DFT results

| formula | space group | observed | method | result |
|---|---|---|---|---|
| TiP-type MoC | - | - | r²SCAN+rVV10 | bulk elastic modulus 354 GPa |
| Na3WO4Cl | P4/nmm, No. 129 | a = 7.518, c = 5.36 Å (293 K, diffraction) | HSEsol | a-axis length 7.444 angstrom; c lattice constant 5.296 angstrom |